Simulation summary

Calculations on CrRbS$_{2}$ (R3m) (-2% biaxial strain in the (10-10) plane) with PBEsol0 yield a largest local magnetic moment (spin contribution) of 2.995 μ_B, a strain-induced change in total energy of 7.219 meV atom⁻¹ and a mean biaxial stress (tension positive) of -2.845 GPa.

With mTASK, we obtain for thortveitite-type chromium(II) diphosphate (remark: not the ground state) a largest local magnetic moment (spin contribution) of 3.924 μ_B.

Calculations on Rb2MnI4 (I4/mmm) with r2SCAN yield a largest local magnetic moment (spin contribution) of 4.577 μ_B.

With LDA, we obtain for GaVF$_{6}$ (R$\bar{3}$) (+2.25% biaxial strain in the (0001) plane) (remark: doubtful: it relaxed to a cell whose proportions differ from the given one's by over 8%) a largest local magnetic moment (spin contribution) of 1.800 μ_B, a strain-induced change in total energy of 2.560 meV atom⁻¹ and a mean biaxial stress (tension positive) of 1.619 GPa.

With r2SCAN+rVV10, we obtain for Cr$_{4}$MnCaSe$_{8}$ (F$\bar{4}$3m) (+1% uniaxial strain along [111], other dimensions held) a largest local magnetic moment (spin contribution) of 4.484 μ_B.

With HSE03, we obtain for orthorhombic copper germanate (+0.5% biaxial strain in the (001) plane) (remark: not the ground state) a largest local magnetic moment (spin contribution) of 0.773 μ_B.

With HSE06, we obtain for Fe$_{3}$Ti$_{2}$S$_{4}$ (Cm) (remark: doubtful) a largest local magnetic moment (spin contribution) of 3.063 μ_B.

Experimentally, unstrained NiMoO4 (C2/m) has an ordered moment of 1.62 μB (for Ni, 1.5 K, neutron powder diffraction). Calculations on wolframite-type nickel molybdate (-2% biaxial strain in the (010) plane) with PBEsol+SOC (remark: not the ground state) yield a largest local magnetic moment (spin contribution) of 1.503 μ_B and a maximum absolute site-resolved orbital moment m$_{orb}$ of 0.147 μ_B.